CaLa2FeO6 in R-3 by PBEsol -> mean atomic volume 12.7 Å³ per atom
thallium bismuth telluride (TlBiTe₂) in R3̄m by r2SCAN -> mean atomic volume 35.7 Å³ per atom
InNO₃ in R3m by PBEsol -> mean atomic volume 16.2 Å³ per atom
WReO₆ in P4/mmm, -1.2% biaxial strain in the (001) plane by PBE -> mean atomic volume 13.4 Å³ per atom
KLaSn₂O₆ in P4/mmm, started as P4/mmm by r2SCAN -> mean atomic volume 13.4 Å³ per atom
Cd2ZnSeTe2 in P3m1, -0.8% biaxial strain in the (10-10) plane by PET-OMAD-S (machine-learned potential) -> mean atomic volume 29.9 Å³ per atom
gamma-germanium(IV) nitride by SCAN -> mean atomic volume 9.9 Å³ per atom
HfRh₃ in Pm3̄m, -3.6% biaxial strain in the (001) plane by AM05 -> mean atomic volume 14.1 Å³ per atom [measured: unstrained HfRh3 (Pm-3m): volume = 14.96 Å³/atom (diffraction)]
ordered Sn₀.₂₅Ge₀.₆₂₅Si₀.₁₂₅ in R3m by LDA -> mean atomic volume 24.2 Å³ per atom
ScInGa₂O₆ in R3, R3 order with 100% unlike pairs by MACE-MPA-0 (machine-learned potential) -> mean atomic volume 11.2 Å³ per atom
NbTiN₂ in P4/mmm by PBEsol -> mean atomic volume 9.9 Å³ per atom
B₅P₃As₂ in Imm2 by PBEsol -> mean atomic volume 12.4 Å³ per atom
MnCoNi₂ in Pmmm, -3% uniaxial strain along [001] by CHGNet 0.3.0 (machine-learned potential) -> mean atomic volume 10.9 Å³ per atom
ZrWMo in Imma, +0.5% biaxial strain in the (001) plane by vdW-DF-C09 -> mean atomic volume 18.2 Å³ per atom
Fe2PtPdNi4 in Pmmm by EAM (force field) -> mean atomic volume 11.9 Å³ per atom
AgPd₂AuGe₂ in P3m1 by MACE-MPA-0 (machine-learned potential) -> mean atomic volume 17.0 Å³ per atom
HfTi₃AlN₃ in P6̄m2, +2% uniaxial strain along [11-20] by PBEsol -> mean atomic volume 11.8 Å³ per atom
SnGeSi4 in Imm2 by PET-MAD-S 1.6 (machine-learned potential) -> mean atomic volume 22.8 Å³ per atom
NbMo₂WS₈ in P6̄m2 by PBE+D3(BJ) -> mean atomic volume 17.6 Å³ per atom
Lu₆Mn₁₅Fe₈ in Fm3̄m by PBE -> mean atomic volume 14.0 Å³ per atom
ordered Ga₀.₅In₀.₅As₀.₅Sb₀.₅ in R3m by LDA -> mean atomic volume 28.0 Å³ per atom
MgAgZn₂ in Fm3̄m, at 12 GPa by PET-MAD-S 1.6 (machine-learned potential) -> mean atomic volume 14.1 Å³ per atom
BaCaZr2O6 in Fm-3m by MACE-MPA-0+D3(BJ) (machine-learned potential) -> mean atomic volume 14.7 Å³ per atom
WMoSe4 in P-6m2 by r2SCAN+rVV10 -> mean atomic volume 20.7 Å³ per atom